{"formula": "PdSrSb", "sg": "#187", "xc": "LAK", "formation energy [eV/atom]": -0.9}
{"formula": "SiRu2O6", "sg": "#162", "xc": "HSEsol", "density of states within about 0.2 eV of the Fermi level [states/eV per atom]": 0.283, "spin polarisation near the Fermi level [%]": 76.84, "largest spin moment on one atom [μB]": 0.769}
{"formula": "ZrRhAl5", "sg": "P4/mmm", "xc": "r²SCAN-L", "density of states within about 0.2 eV of the Fermi level [states/eV per atom]": 0.319}
{"formula": "α-MoTe2", "case": "+0.5% uniaxial strain along [11-20]", "observed": "unstrained MoTe2 (P63/mmc): highest zone-centre phonon = 290 cm⁻¹ (micro-Raman)", "xc": "rev-vdW-DF2", "remark": "without LO-TO splitting", "highest zone-center phonon [cm-1]": 283}
{"formula": "CsSiH2", "sg": "#5", "xc": "PBEsol", "elastic Debye temperature [K]": 107.9}
{"formula": "Cu5Ag3", "sg": "Amm2", "xc": "HSE06", "volume [Å³/atom]": 14}
{"formula": "NiSi2", "sg": "Pnnm", "observed": "NiSi2 (Fm-3m): volume = 13.17 Å³/atom (diffraction)", "xc": "MS-PBEl", "volume [Å³/atom]": 13}
{"formula": "Pt3Cu2Ge", "sg": "Cmmm", "xc": "PBEsol", "density [g/cm³]": 15.85, "mean distance to the nearest neighbour [Å]": 2.609, "lattice constant a [Å]": 3.970, "lattice constant b [Å]": 11.73, "lattice constant c [Å]": 3.531, "mean distance from the Pt site to its 12 nearest neighbours [Å]": 2.693}